DFT results

tetragonal barium lead titanium oxide BaPbTi2O6 [P4mm] / DFT-r2SCAN / volume per atom: 12.9 Å³ per atom
CaAl2Si2-type BaCd2As2 [P-3m1] / DFT-PBE / volume per atom: 28.4 Å³ per atom
orthorhombic Ti-W compound TiW3 [Ama2] / DFT-PBE / volume per atom: 16.4 Å³ per atom
orthorhombic tin lead silicide Sn2PbSi5 [Cmm2], -1% (001) biaxial strain / DFT-PBEsol / volume per atom: 25.1 Å³ per atom
GaBP2 [P3m1], -2% uniaxial strain along [0001] / DFT-PBE / volume per atom: 15.8 Å³ per atom
BiSi2NbO8 [I-4m2] / PET-OMat-S (machine-learned potential) / volume per atom: 11.9 Å³ per atom
SiGe [P-6m2] / DFT (LDA) / volume per atom: 21.1 Å³ per atom
FeSi-type RuSi / DFT-PBE / volume per atom: 13.3 Å³ per atom
hexagonal Ni-Cu compound NiCu9 [P-6m2] / DFT-PBEsol / volume per atom: 11.2 Å³ per atom
monoclinic NaCsGe2Br6 [Pm] / DFT-r2SCAN / volume per atom: 35.5 Å³ per atom
zinc-blende GaSb [F-43m] / DFT-PBE / volume per atom: 30.3 Å³ per atom
L21 GaZrCo2 / DFT-PBEsol / volume per atom: 13.4 Å³ per atom
hexagonal barium sulfide BaS [P6_3/mmc] / DFT-PBE / volume per atom: 33.3 Å³ per atom [experimental value: BaS (Fm-3m): volume 32.58 Å³/atom (diffraction)]
Sc3InAl2N6 [C2], -2% uniaxial strain along [001] / DFT-r2SCAN / volume per atom: 10.5 Å³ per atom
ferroelectric LiTaO3 [R3c], +0.75% uniaxial strain along [11-20] / PET-MAD-S 1.6+D3(BJ) (machine-learned potential) / volume per atom: 10.4 Å³ per atom [experimental value: unstrained LiTaO3 (R3c): volume 10.57 Å³/atom (293 K, diffraction)]
monoclinic ZrHfGe2O8 [P2], +1% (100) biaxial strain / PET-MAD-S 1.6 (machine-learned potential) / volume per atom: 12.3 Å³ per atom